At the DFT (r2SCAN) level, the strontium rhodium arsenide SrRh4As2 in P42/mnm, no. 136 shows an unscreened Drude plasma energy of 3.86 eV, a minimum unscreened plasma energy over polarizations of 2.78 eV, an energy of the lowest-lying plasmon of 15.70 eV, a Q_LSP (−ε′/ε″) at 633 nm of 0.29, a solar absorptance of an opaque sample of 38 % and a T_vis of a 10 nm film of 20 %.
At the DFT (r2SCAN) level, the Ca-Sc-Al compound Ca3ScAl8 in R3m, no. 160 shows an unscreened Drude plasma energy of 4.83 eV, a minimum unscreened plasma energy over polarizations of 4.62 eV, an energy of the lowest-lying plasmon of 13.73 eV, a solar absorptance of an opaque sample of 36 %, a T_vis of a 10 nm film of 18 % and a hyperbolic bandwidth of 0.00 eV.
At the r2SCAN+rVV10 level, TaS2 in C2/m shows an unscreened Drude plasma energy of 3.17 eV, a minimum unscreened plasma energy over polarizations of 1.21 eV, an energy of the lowest-lying plasmon of 21.65 eV, a Q_LSP (−ε′/ε″) at 633 nm of 0.26, a solar absorptance of an opaque sample of 55 % and a T_vis of a 10 nm film of 51 %. As measured, TaS2 (P63/mmc) has a plasma energy of 2.98 eV (single crystal, in the basal plane, in-plane reflectivity).
According to r2SCAN+rVV10, the barium yttrium sulfide Ba5YS6 in C2/m, no. 12 has an unscreened Drude plasma energy of 2.37 eV, a minimum unscreened plasma energy over polarizations of 2.14 eV, an energy of the lowest-lying plasmon of 1.22 eV, a photon-energy span of the clear window above the plasmon of 2.03 eV, a solar absorptance of an opaque sample of 76 % and a T_vis of a 10 nm film of 96 %.
According to DFT (r2SCAN), the Mg-Rh-Ag compound Mg3Rh2Ag3 in P-62m, no. 189 has an unscreened Drude plasma energy of 5.09 eV, a minimum unscreened plasma energy over polarizations of 4.61 eV, an energy of the lowest-lying plasmon of 7.74 eV, a Q_LSP (−ε′/ε″) at 633 nm of 0.55, a solar absorptance of an opaque sample of 34 % and a T_vis of a 10 nm film of 32 %.
According to DFT (r2SCAN), the Rh-Cu-Zn compound Rh2Cu3Zn3 in Pmmm, no. 47 has an unscreened Drude plasma energy of 5.32 eV, a minimum unscreened plasma energy over polarizations of 5.01 eV, an energy of the lowest-lying plasmon of 13.85 eV, a Q_LSP (−ε′/ε″) at 633 nm of 0.09, a solar absorptance of an opaque sample of 41 % and a T_vis of a 10 nm film of 23 %.
At the DFT (r2SCAN) level, the La-Ni-In compound LaNiIn4 in Cmcm, no. 63 shows an unscreened Drude plasma energy of 4.10 eV, a minimum unscreened plasma energy over polarizations of 3.21 eV, an energy of the lowest-lying plasmon of 12.08 eV, a Q_LSP (−ε′/ε″) at 633 nm of 0.30, a solar absorptance of an opaque sample of 36 % and a T_vis of a 10 nm film of 21 %.
At the DFT (r2SCAN) level, the V-Mo-Co-Pt compound VMoCoPt in Pmmm, no. 47 shows an unscreened Drude plasma energy of 5.16 eV, a minimum unscreened plasma energy over polarizations of 4.63 eV, an energy of the lowest-lying plasmon of 12.96 eV, a Q_LSP (−ε′/ε″) at 633 nm of 0.04, a solar absorptance of an opaque sample of 34 % and a T_vis of a 10 nm film of 12 %.
At the DFT (r2SCAN) level, the La-Cu-Al compound La3Cu2Al3 in Cmcm, no. 63 shows an unscreened Drude plasma energy of 2.59 eV, a minimum unscreened plasma energy over polarizations of 2.39 eV, an energy of the lowest-lying plasmon of 12.36 eV, a Q_LSP (−ε′/ε″) at 633 nm of 0.08, a solar absorptance of an opaque sample of 39 % and a T_vis of a 10 nm film of 19 %.
According to DFT (r2SCAN), the Y-Rh-Ag compound Y4RhAg3 in P4/mmm, no. 123 has an unscreened Drude plasma energy of 4.95 eV, a minimum unscreened plasma energy over polarizations of 4.82 eV, an energy of the lowest-lying plasmon of 11.60 eV, a Q_LSP (−ε′/ε″) at 633 nm of 0.49, a solar absorptance of an opaque sample of 39 % and a T_vis of a 10 nm film of 51 %.
At the DFT (r2SCAN) level, Hf2Ni2Cu in P4/mbm shows an unscreened Drude plasma energy of 4.29 eV, a minimum unscreened plasma energy over polarizations of 3.77 eV, an energy of the lowest-lying plasmon of 16.60 eV, a solar absorptance of an opaque sample of 41 %, a T_vis of a 10 nm film of 23 % and a hyperbolic bandwidth of 0.00 eV.
At the DFT (r2SCAN) level, the Ni-Pd compound Ni7Pd in P-6m2, no. 187 shows an unscreened Drude plasma energy of 6.36 eV, a minimum unscreened plasma energy over polarizations of 6.07 eV, a Q_LSP (−ε′/ε″) at 633 nm of 0.76, a solar absorptance of an opaque sample of 27 %, a T_vis of a 10 nm film of 21 % and a hyperbolic bandwidth of 0.00 eV.
At the DFT (r2SCAN) level, Pd6CuSb in C2/m shows an unscreened Drude plasma energy of 4.64 eV, a minimum unscreened plasma energy over polarizations of 4.14 eV, a Q_LSP (−ε′/ε″) at 633 nm of 0.47, a solar absorptance of an opaque sample of 35 %, a T_vis of a 10 nm film of 24 % and a hyperbolic bandwidth of 0.00 eV.
At the DFT (r2SCAN) level, the Sr-Pd-Pt compound Sr2PdPt2 in C2/c, no. 15 shows an unscreened Drude plasma energy of 2.80 eV, a minimum unscreened plasma energy over polarizations of 2.29 eV, an energy of the lowest-lying plasmon of 7.50 eV, a solar absorptance of an opaque sample of 51 %, a T_vis of a 10 nm film of 33 % and a hyperbolic bandwidth of 0.00 eV.
At the r2SCAN+rVV10 level, the barium palladium arsenide Ba2PdAs2 in C2/m, no. 12 shows an unscreened Drude plasma energy of 2.00 eV, a minimum unscreened plasma energy over polarizations of 0.92 eV, an energy of the lowest-lying plasmon of 10.76 eV, a solar absorptance of an opaque sample of 62 %, a T_vis of a 10 nm film of 42 % and a hyperbolic bandwidth of 0.44 eV.
At the DFT (r2SCAN) level, the Pd-Au compound Pd3Au7 in C2/m, no. 12 shows an unscreened Drude plasma energy of 6.41 eV, a minimum unscreened plasma energy over polarizations of 6.07 eV, an energy of the lowest-lying plasmon of 23.35 eV, a Q_LSP (−ε′/ε″) at 633 nm of 0.47, a solar absorptance of an opaque sample of 34 % and a T_vis of a 10 nm film of 30 %.